| Crystal | Symmetry | Case | Theory | Volume [Å³ per atom] | experiment |
|---|---|---|---|---|---|
| tetragonal Ni12P5 | - | - | r²SCAN | 10.8 | volume 11.15 Å³/atom (diffraction) |
| O8 Ti3 Zn2 | C2/m, no. 12 | - | r²SCAN | 11.1 | - |
| fresnoite (Ba2TiSi2O8) | - | - | r²SCAN | 14.7 | volume 14.57 Å³/atom (diffraction) |
| Rh0.5Sb1.5Te3 | R-3m, no. 166 | random solid solution | r²SCAN+rVV10 | 30.5 | - |
| Al4 C4 Si1 | P63mc, no. 186 | - | r²SCAN | 11.2 | volume 11.20 Å³/atom (298 K, diffraction) |
| Sn0.375Hf0.625O2 | Pbcn, no. 60 | random solid solution | r²SCAN | 12.1 | - |
| SrCuSeF | P4/nmm | - | r²SCAN | 18.1 | volume 18.25 Å³/atom (diffraction) |
| MoAl5 | R-3c | - | r²SCAN | 15.2 | volume 15.47 Å³/atom (diffraction) |
| In0.631Al0.369P | F-43m | random alloy | r²SCAN+rVV10 | 23.4 | - |
| Rh0.133Al0.867P | F-43m, no. 216 | random solid solution | r²SCAN | 20.2 | - |
| Pt3In0.25Zr0.75 | Pm-3m, no. 221 | random solid solution | r²SCAN | 16.2 | - |
| Cu9 La2 Mn3 P7 | P-6, no. 174 | - | r²SCAN | 14.8 | volume 14.97 Å³/atom (173 K, diffraction) |